In6N3PAs2 (P31m); HSE06; lowest zone-center optical phonon frequency (negative if imaginary): 56.75 1/cm
BeZnSn2P2As2 (P1); r2SCAN+SOC; directional harmonic mean hole mass ⟨1/m_h*⟩⁻¹: 0.177 m0
BaMo2O4 (Imma); PBEsol; G_VRH: 21.94 GPa; Hill-averaged Young's modulus: 62.31 GPa; largest atomic spin magnetic moment: 1.366 μ_B; Poisson's ratio (Voigt–Reuss–Hill average): 0.420; longitudinal sound velocity v_l (polycrystalline): 4.792 km/s; v_t (polycrystal): 1.783 km/s
Mg3PtAl3Si2 (P-62m); HSE06 (remark: doubtful: it includes the strain energy of another functional's geometry); E_form: -0.5 eV per atom
InGa5As6 (P31m); optB88-vdW (remark: doubtful: it includes the strain energy of another functional's geometry); E_form: -0.3 eV per atom
Ta2Si (I4/mcm), -3% biaxial strain in the (001) plane; r2SCAN+rVV10; density of states within about 0.2 eV of the Fermi energy: 0.439 states/eV per atom
ordered Cd0.8Zn0.2Se0.2Te0.8 (R3m); HSE06; theoretical min. direct gap: 1.271 eV
Ti3Mg2 (R-3m); PBEsol; cell volume per atom: 18 Å³/atom
ScZrZn2 (P4/mmm); SevenNet-0 (machine-learned potential); G_VRH: 9.50 GPa; Hill-averaged Young's modulus: 27.44 GPa; elastic modulus C11: 84.13 GPa; elastic modulus C12: 77.40 GPa; elastic modulus C13: 81.44 GPa; elastic modulus C33: 86.72 GPa
PdPt2Sb2 (R-3m), +2% uniaxial strain along [1-100]; r2SCAN-L; density of states within about 0.2 eV of the Fermi energy: 0.379 states/eV per atom
Fe2Ga2Ge (P-3m1); r²SCAN (remark: not the ground state); net magnetic moment μ: 0.9 Bohr magnetons per atom
SrNi2Cu3 (P6/mmm), on the lattice of SrNi2Zn3; LAK; net magnetic moment μ: 0.1 Bohr magnetons per atom
MgZn2S3 (P-4m2); PBEsol; lowest zone-center optical phonon frequency (negative if imaginary): 55.47 1/cm; average κ_L at 300 K: 15.04 W/mK; lattice contribution to the thermal conductivity normal to the c axis at 300 K: 17.44 W/mK; κ_L along the c axis at 300 K: 10.24 W/mK; average lattice thermal conductivity of the isotopically pure crystal at 300 K: 15.84 W/mK
Ag2HgGeTe4 (I-42m), on the lattice of Ag2HgSnTe4; r²SCAN; avg. NN distance r_NN: 2.735 Å; mean Ge-site bond distance (CN = 4): 2.661 Å
HgHBr (P1); rVV10 (remark: without LO-TO splitting); highest-frequency Γ mode without LO–TO splitting: 4284 1/cm
HgIn4Sb4S (R3m); SevenNet-0+D3(BJ) (machine-learned potential); cell volume per atom: 33 Å³/atom
LaCo3Pd2 (Cmmm); r2SCAN+rVV10; density of states within about 0.2 eV of the Fermi energy: 0.846 states/eV per atom; spin polarization P close to the Fermi level: -67.53 %; largest atomic spin magnetic moment: 1.881 μ_B
ordered Sc0.75Al0.25N (R-3m), -1% biaxial strain in the (0001) plane; PBEsol; cell volume per atom: 10 Å³/atom
wurtzite GaN (P63mc); Tersoff (force field); cell volume per atom: 11 Å³/atom; vs lab value: volume 11.52 Å³/atom (diffraction)
greenockite (CdS), -2.25% uniaxial strain along [1-100]; PBEsol (remark: without LO-TO splitting); highest-frequency Γ mode without LO–TO splitting: 300 1/cm; vs lab value: CdS (F-43m): highest zone-centre phonon 246 cm⁻¹ (film, 4.1 nm, 100 K, in situ resonant Raman)
ordered Ga0.25In0.5Al0.25N (I-4); LDA; theoretical band gap: 1.1 eV
MgCo5 (P-62m); PET-OMat-S (machine-learned potential); elastic modulus C44: 50.71 GPa; Poisson's ratio (Voigt–Reuss–Hill average): 0.324; longitudinal sound velocity v_l (polycrystalline): 4.814 km/s; v_t (polycrystal): 2.455 km/s; Debye temperature from elastic constants: 359.7 K
TaNbN (P31m); r²SCAN; resistivity ρ at 300 K: 34 μΩ cm
Sc2AlF9 (P-3m1), -1.6% biaxial strain in the (0001) plane; DD-r2SCANH; theoretical band gap: 13.4 eV
Cu2GeSTe2 (Imm2), +3% uniaxial strain along [001]; PBEsol; density of states within about 0.2 eV of the Fermi energy: 0.264 states/eV per atom; elastic strain energy: 2.130 meV/atom; applied uniaxial stress (σ > 0 for tension): 1.032 GPa
CaAuSi (P-6m2); HSE06; E_form: -0.6 eV per atom
Ca3BrCl5 (Amm2); r²SCAN; electron effective mass m*: 0.99 m0
AsPS3 (Pc); LDA (remark: doubtful: it relaxed to a cell whose proportions differ from the given one's by over 8%); E_form: -0.2 eV per atom
LiLa2AuO2Te2 (P-4m2), on the lattice of LiLa2AuO2Se2; r²SCAN; avg. NN distance r_NN: 2.538 Å; mean Te-site bond distance (CN = 4): 2.708 Å
NbPt3 (Pm-3m); HISS; density of states within about 0.4 eV of the Fermi energy: 0.895 states/eV per atom; ω_max(Γ) of the simulation cell: 174.1 1/cm
Ru2Pt (I4/mmm); WC; E_form: 0.0 eV per atom
Mg2GeO4 (Imma), -1% uniaxial strain along [001]; HSE06; lowest zone-center optical phonon frequency (negative if imaginary): 160.8 1/cm